NaLi2As (R3m) / PBEsol / volume: 20.6 Å³/atom
titanium cobalt silicide TiCoSi (P4/nmm), at a pressure of 5 GPa / r2SCAN+rVV10 / volume: 12.7 Å³/atom
ordered InAs$_{0.8}$Sb$_{0.2}$ (R3m), at a pressure of 2 GPa / r2SCAN0 / volume: 28.2 Å³/atom
Al-Cu compound AlCu$_3$ (R$\bar{3}$m) / HSE06 / volume: 12.5 Å³/atom
Au-Pd-In compound AuPdIn$_2$ (Pm) / SevenNet-0 (machine-learned potential) (remark: doubtful) / volume: 20.3 Å³/atom
Ti3FeRh2 (P4/mmm) / r2SCAN+rVV10 / volume: 13.9 Å³/atom
CaGeF$_6$ (Fm$\bar{3}$m) / vdW-DF2 / volume: 17.6 Å³/atom
ordered Mg$_{0.25}$Zn$_{0.75}$Se (R3m) / PET-MAD-S 1.6+D3(BJ) (machine-learned potential) / volume: 23.2 Å³/atom
Ba-Au-Cu compound Ba$_2$AuCu$_2$ (R$\bar{3}$m) / r2SCAN+SOC / volume: 32.8 Å³/atom
monoclinic Gd2O3 (C2/m) / PBEsol / volume: 14.1 Å³/atom; vs observed: Gd2O3 (Ia-3): volume = 15.70 Å³/atom (diffraction)
barium lead sulfide BaPbS$_2$ (R$\bar{3}$m) / PET-MAD-S 1.6+D3(BJ) (machine-learned potential) / volume: 29.3 Å³/atom
epsilon-iron monosilicide / r2SCAN / volume: 10.7 Å³/atom
Mg-Mn-Au-Sn compound MgMn$_3$AuSn (R3m) / r2SCAN (remark: not the ground state; doubtful) / volume: 14.9 Å³/atom
brookite titanium dioxide / r2SCAN / volume: 10.7 Å³/atom; vs observed: volume = 10.72 Å³/atom (diffraction)
CdF2 (Pnma) / PET-MAD-S 1.6 (machine-learned potential) / volume: 12.0 Å³/atom; vs observed: CdF2 (Fm-3m): volume = 13.03 Å³/atom (diffraction)
yttrium oxide (Y$_2$O$_3$) (C2/m) / PET-OMat-S+D3(BJ) (machine-learned potential) / volume: 13.5 Å³/atom; vs observed: Y2O3 (Ia-3): volume = 14.91 Å³/atom (diffraction)
barium hexafluoropalladate (BaPdF$_6$) (Fm$\bar{3}$m) / SevenNet-l3i5 (machine-learned potential) / volume: 23.2 Å³/atom
vanadium monoboride (VB) (Pnma) / PET-OMat-S (machine-learned potential) / volume: 9.1 Å³/atom; vs observed: VB (Cmcm): volume = 9.43 Å³/atom (diffraction)
Li2CuGaF6 (C2/m) / SevenNet-l3i5 (machine-learned potential) / volume: 12.1 Å³/atom
Na2PbI4 (Cmmm), +2.4% biaxial strain in the (001) plane / LDA / volume: 36.3 Å³/atom
tantalum titanium antimonide TaTiSb (P4/nmm) / PET-MAD-S 1.6 (machine-learned potential) / volume: 18.6 Å³/atom
Y-Zn-Hg-In compound Y$_3$ZnHgIn (I4/mmm) / PET-OMat-S (machine-learned potential) / volume: 25.3 Å³/atom
CsLaS2 (R-3m) / HSE06 / volume: 32.7 Å³/atom
AgCu2SiS4 (I-42m) / PET-MAD-S 1.6 (machine-learned potential) / volume: 18.7 Å³/atom
SiSe2 (I-42d), +1.2% biaxial strain in the (001) plane / PBEsol / volume: 25.7 Å³/atom; vs observed: unstrained SiSe2 (Ibam): volume = 28.25 Å³/atom (diffraction)
lanthanum nickel oxide LaNiO$_4$ (P$\bar{1}$), +1% strain applied along the [001] axis / PBEsol / volume: 12.8 Å³/atom
lithium ruthenium fluoride LiRuF$_6$ (P312), +1% (11$\bar{2}$0) biaxial strain / r2SCAN+D3(BJ) / volume: 11.7 Å³/atom
SnZr$_3$CGe$_3$ (P3m1) / PBEsol / volume: 20.3 Å³/atom
LiCuInAlTe$_4$ (I$\bar{4}$), +1% strain applied along the [110] axis / PBEsol / volume: 29.4 Å³/atom
ordered Cd$_{0.75}$Zn$_{0.25}$S$_{0.125}$Se$_{0.875}$ (P3m1), +1.5% (0001) biaxial strain / HSE06 / volume: 27.6 Å³/atom
ordered Cd$_{0.625}$Hg$_{0.375}$S (P3m1) / Stillinger-Weber (force field) / volume: 25.0 Å³/atom
francium cadmium chloride FrCdCl$_3$ (P6$_3$/mmc) / r2SCAN / volume: 31.6 Å³/atom